DFT results

compound	space group	method	cell volume per atom [Å³/atom]	observed
GaIn₇P₈	F-43m	r²SCAN+rVV10	24.8	-
BiS₆Ta₃	P6₃22	DFT (r2SCAN)	20.8	-
Te₄Tl₃	I-43d	r²SCAN+rVV10	31.6	-
B₆Co₈Mn₁₃Ta₂	Fm-3m	DFT (r2SCAN)	10.8	-
Cu₃HfITe₃	R3m	r²SCAN+rVV10	27.0	-
Ag₂BeSiTe₄	I-4	hybrid DFT (HSE06)	28.1	-
Zr3TiNb4O12N4	Cm	hybrid DFT (HSE06)	13.1	-
In₃N₄Zn	P-43m	DFT (r2SCAN)	14.7	-
PtRuSb₆	C2/m	r²SCAN+rVV10	25.3	-
CaO₄Sb₂	C2/m	DFT (r2SCAN)	17.2	-
Na₃AlF₆ (sodium aluminum hexafluoride)	R-3	DFT (r2SCAN)	11.8	Na3AlF6 (P21/c): volume = 11.74 Å³/atom (diffraction)
Ba6Gd2Te3O18	Immm	DFT (r2SCAN)	15.6	-
ScGaO3	P63cm	hybrid DFT (HSE06)	10.9	-
PtV₆Zn	Pm-3	DFT (r2SCAN)	13.6	-
O₁₆Sn₅Zr₃	Cmmm	DFT (r2SCAN)	12.4	-
MoS₈W₃	P-6m2	r²SCAN+rVV10	18.1	-
As₂Se₃ (diarsenic triselenide)	R-3m	r²SCAN+rVV10	23.1	As2Se3 (P21/c): volume = 25.62 Å³/atom (diffraction)
RhTl3	Pnma	DFT (r2SCAN)	24.0	-
Co₂C (dicobalt carbide)	Pnnm	DFT (r2SCAN)	9.0	volume = 9.38 Å³/atom (diffraction)
Ca₄RuSi	P4/nmm	DFT (r2SCAN)	31.9	-
CSiW₃	Cmcm	DFT (r2SCAN)	13.0	-
SrTe₃Zr	Pnma	r²SCAN+rVV10	31.9	-
melanotekite (Fe₂O₉Pb₂Si₂)	-	r²SCAN+U	13.0	-
Ag₄HgP₁₂	P2₁/c	DFT (r2SCAN)	20.1	-
GeInLiO₄	P4₁22	hybrid DFT (HSE06)	11.2	-
CsHgCl3	Pnma	DFT (r2SCAN)	34.9	CsHgCl3 (P21/c): volume = 31.11 Å³/atom (diffraction)
CSiV₃	Cmcm	DFT (r2SCAN)	11.4	-
PbS₅Sn₂	Cmcm	r²SCAN+rVV10	23.0	-
BiLi₂S₄Sb	P2/m	r²SCAN+rVV10	20.7	-
O₉Sr₂V₃	Cc	r²SCAN+U	13.2	-
Ho₂O₂(SO₄) (holmium oxysulfate)	C2/c	DFT (r2SCAN)	11.5	-
Hf₃N₆NbTi₂	Cm	DFT (r2SCAN)	10.8	-